| compound | symmetry | system | method | result | experiment |
|---|---|---|---|---|---|
| Mn6GaGe | P-6m2 | - | DFT (r2SCAN) | length of lattice vector a 5.460 Å; lattice constant c 4.410 Å; crystal density 6.883 g/cm³; mean NN distance 2.698 Å | - |
| Ga2Se2Te | I41md | - | hybrid DFT (HSE06) | length of lattice vector a 7.349 Å; lattice constant c 10.89 Å; crystal density 4.801 g/cm³; mean NN distance 2.456 Å; shortest Te–X distance (X in the first shell) 2.566 Å; distance from tellurium to the furthest atom in its first coordination sphere 2.566 Å | a = 7.261, c = 10.72 Å (diffraction) |
| NaBaLaBr6 | P3 | - | hybrid DFT (HSE06) | length of lattice vector a 8.181 Å; lattice constant c 4.798 Å; crystal density 4.649 g/cm³; mean NN distance 3.119 Å; shortest La–X distance (X in the first shell) 3.115 Å; distance from lanthanum to the furthest atom in its first coordination sphere 3.193 Å | - |
| C51H33Cl3O4S4 | P1 | at 2 GPa | HSE06+D3 | length of lattice vector a 8.575 Å; b 9.064 Å; lattice constant c 12.91 Å; crystal density 1.688 g/cm³; mean NN distance 1.198 Å; shortest C–X distance (X in the first shell) 1.078 Å | C51H33Cl3O4S4 (P1): a = 8.976, b = 9.301, c = 13.594 Å (single crystal, 150 K, single-crystal X-ray diffraction, on the paper's own axes) |
| InAl5As4Sb2 | P3m1 | - | DFT (r2SCAN) | length of lattice vector a 4.159 Å; lattice constant c 20.69 Å; crystal density 4.249 g/cm³; mean NN distance 2.531 Å | - |
| HfVSe3Te | Pm | spins alternating (001) planes | rev-vdW-DF2 | length of lattice vector a 6.281 Å; b 3.586 Å; lattice constant c 12.53 Å; crystal density 6.988 g/cm³; mean NN distance 2.585 Å | - |
| Ni5Ag3In4 | P3m1 | - | DFT (r2SCAN) | length of lattice vector a 4.394 Å; lattice constant c 11.09 Å; crystal density 9.638 g/cm³; mean NN distance 2.642 Å | - |
| VNbWRu3 | P4mm | -1.6% biaxial strain in the (001) plane | DFT (r2SCAN) | length of lattice vector a 2.870 Å; lattice constant c 10.58 Å; crystal density 12.01 g/cm³; mean NN distance 2.621 Å; shortest Ru–X distance (X in the first shell) 2.496 Å; distance from ruthenium to the furthest atom in its first coordination sphere 2.991 Å | - |
| HfMo6P4 | P-6m2 | - | DFT (r2SCAN) | length of lattice vector a 7.584 Å; lattice constant c 3.255 Å; crystal density 8.994 g/cm³; mean NN distance 2.491 Å; shortest Mo–X distance (X in the first shell) 2.427 Å; distance from molybdenum to the furthest atom in its first coordination sphere 2.899 Å | - |
| ordered In0.5Ga0.5P0.75Sb0.25 | Cm | -1.5% biaxial strain in the (010) plane | DFT-PBEsol | length of lattice vector a 13.55 Å; b 4.141 Å; lattice constant c 7.038 Å; crystal density 4.984 g/cm³; mean NN distance 2.449 Å; shortest In–X distance (X in the first shell) 2.474 Å | - |
| Ca2PdAu3In2 | P3m1 | - | DFT (r2SCAN) | length of lattice vector a 4.693 Å; lattice constant c 9.143 Å; crystal density 9.591 g/cm³; mean NN distance 2.871 Å; shortest Pd–X distance (X in the first shell) 2.773 Å; distance from palladium to the furthest atom in its first coordination sphere 3.124 Å | - |
| LaGaAsBi | C2221 | at 1 GPa | DFT (r2SCAN) | length of lattice vector a 4.286 Å; b 22.80 Å; lattice constant c 4.310 Å; crystal density 7.769 g/cm³; mean NN distance 2.864 Å; shortest La–X distance (X in the first shell) 3.207 Å | - |
| AgNi8In3 | R3m | - | DFT (r2SCAN) | length of lattice vector a 4.836 Å; lattice constant c 23.69 Å; crystal density 9.571 g/cm³; mean NN distance 2.533 Å; shortest Ni–X distance (X in the first shell) 2.403 Å; distance from nickel to the furthest atom in its first coordination sphere 2.433 Å | - |
| CuV2O6 | P-1 | -2.4% biaxial strain in the (001) plane | hybrid DFT (HSE06) | length of lattice vector a 3.510 Å; b 4.935 Å; lattice constant c 6.897 Å; crystal density 3.800 g/cm³; mean NN distance 1.713 Å; shortest V–X distance (X in the first shell) 1.626 Å | CuV2O6 (triclinic, P-1): a = 9.168, b = 3.543, c = 6.478 Å (crystal structure determination, on the paper's own axes) |
| LuNi5 | P6/mmm | +3% uniaxial strain along [0001] | DFT-PBEsol | length of lattice vector a 4.726 Å; lattice constant c 4.013 Å; crystal density 10.02 g/cm³; mean NN distance 2.445 Å; shortest Lu–X distance (X in the first shell) 2.729 Å; distance from lutetium to the furthest atom in its first coordination sphere 3.100 Å | unstrained LuNi5 (P6/mmm): a = 4.832 Å |
| NbP | I41md | - | DFT (r2SCAN) | length of lattice vector a 3.337 Å; lattice constant c 11.45 Å; crystal density 6.454 g/cm³; mean NN distance 2.538 Å | a = 3.325, c = 11.38 Å (NbP type, room-temperature phase), density 6.5 g/cm³ (tetragonal, 298 K) |
| AlB2N2P | P3m1 | - | DFT (r2SCAN) | length of lattice vector a 2.987 Å; lattice constant c 7.315 Å; crystal density 3.160 g/cm³; mean NN distance 1.747 Å | - |
| Mg4Hg2STe5 | P3m1 | at 3 GPa | DFT (r2SCAN) | length of lattice vector a 4.102 Å; lattice constant c 20.23 Å; crystal density 6.580 g/cm³; mean NN distance 2.867 Å; shortest Te–X distance (X in the first shell) 2.900 Å; distance from tellurium to the furthest atom in its first coordination sphere 3.021 Å | - |
| Y6WO12 | R-3 | at 12 GPa | DFT (r2SCAN) | length of lattice vector a 9.558 Å; lattice constant c 9.120 Å; crystal density 6.278 g/cm³; mean NN distance 2.062 Å; shortest W–X distance (X in the first shell) 1.922 Å; distance from tungsten to the furthest atom in its first coordination sphere 1.922 Å | Y6WO12 (Fm-3m) at ambient pressure: density 6000 kg/m³, or 6 g/cm³; Y6WO12 (R-3) at ambient pressure: a = 9.751, c = 9.332 Å (diffraction) |
| ZrSnSi2O8 | I-4 | +1.5% biaxial strain in the (001) plane | DFT (r2SCAN) | length of lattice vector a 4.775 Å; lattice constant c 10.49 Å; crystal density 5.473 g/cm³; mean NN distance 1.743 Å; shortest Si–X distance (X in the first shell) 1.659 Å; distance from silicon to the furthest atom in its first coordination sphere 1.666 Å | - |
| Ta5Ru | C2/m | - | DFT (r2SCAN) | length of lattice vector a 10.33 Å; b 3.247 Å; lattice constant c 6.504 Å; crystal density 16.19 g/cm³; mean NN distance 2.782 Å; lattice parameter β (conventional cell) 109.0 ° | - |
| Tl2VSCl5 | I4mm | +3% biaxial strain in the (001) plane | hybrid DFT (HSE06) | length of lattice vector a 7.093 Å; lattice constant c 9.766 Å; crystal density 4.522 g/cm³; mean NN distance 2.534 Å; shortest Cl–X distance (X in the first shell) 2.311 Å; distance from chlorine to the furthest atom in its first coordination sphere 2.502 Å | - |
| C6H12Se2 | P-1 | at 2 GPa | HSE06+D3 | length of lattice vector a 4.222 Å; b 9.169 Å; lattice constant c 10.63 Å; crystal density 2.179 g/cm³; mean NN distance 1.183 Å; shortest C–X distance (X in the first shell) 1.086 Å | - |
| CS14 | R-3m | - | HSE06+D3 | length of lattice vector a 11.05 Å; lattice constant c 11.87 Å; crystal density 1.830 g/cm³; mean NN distance 1.939 Å | a = 10.668, c = 11.551 Å (diffraction) |
| ordered Ba0.5Ca1.5SnSb2 | C2 | at 4 GPa | DFT (r2SCAN) | length of lattice vector a 8.478 Å; b 9.122 Å; lattice constant c 8.470 Å; crystal density 5.633 g/cm³; mean NN distance 3.111 Å; shortest Ca–X distance (X in the first shell) 3.198 Å | - |
| C16H8N2 | P-1 | at 1 GPa | r2SCAN+D3(BJ) | length of lattice vector a 3.640 Å; b 8.118 Å; lattice constant c 8.880 Å; crystal density 1.542 g/cm³; mean NN distance 1.169 Å; shortest H–X distance (X in the first shell) 1.080 Å | C16H8N2 (P-1): a = 3.798, b = 8.391, c = 9.099 Å (103 K, X-ray diffraction, on the paper's own axes) |
| Ba2YFe3O8 | P4/mmm | - | DFT (r2SCAN) | length of lattice vector a 3.911 Å; lattice constant c 11.92 Å; crystal density 6.002 g/cm³; mean NN distance 2.092 Å | a = 3.917, c = 11.825 Å (295 K, neutron powder diffraction) |
| In4BiS3 | I4/mmm | at 1.5 GPa | DFT (r2SCAN) | length of lattice vector a 5.822 Å; lattice constant c 11.34 Å; crystal density 6.603 g/cm³; mean NN distance 2.788 Å; shortest In–X distance (X in the first shell) 2.683 Å; distance from indium to the furthest atom in its first coordination sphere 2.989 Å | - |
| ZrNbC2 | P-6m2 | at 5 GPa | DFT (r2SCAN) | length of lattice vector a 3.202 Å; lattice constant c 5.330 Å; crystal density 7.302 g/cm³; mean NN distance 2.259 Å; average nearest-neighbor distance at the 6-coordinate Zr site 2.321 Å | - |
| BiSbSeTe2 | C2 | - | DFT-PBEsol | length of lattice vector a 10.87 Å; b 7.808 Å; lattice constant c 7.472 Å; crystal density 7.241 g/cm³; mean NN distance 2.826 Å; lattice parameter β (conventional cell) 105.8 ° | - |
| K2LiGaF6 | Fm-3m | at 10 GPa | hybrid DFT (HSE06) | length of lattice vector a 7.650 Å; crystal density 3.988 g/cm³; mean NN distance 2.049 Å; shortest Li–X distance (X in the first shell) 1.949 Å; distance from lithium to the furthest atom in its first coordination sphere 1.949 Å; volume strain ε_V -12.74 % | K2LiGaF6 (Fm-3m) at ambient pressure: a = 7.97 Å (powder X-ray diffraction) |
| ordered Zr0.5Ti0.5O2 | C2/m | - | DFT (r2SCAN) | length of lattice vector a 10.93 Å; b 3.938 Å; lattice constant c 7.739 Å; crystal density 4.324 g/cm³; mean NN distance 1.954 Å; lattice parameter β (conventional cell) 110.5 ° | Zr0.5Ti0.5O2 (orthorhombic, Pbcn): density 5.06 g/cm³ |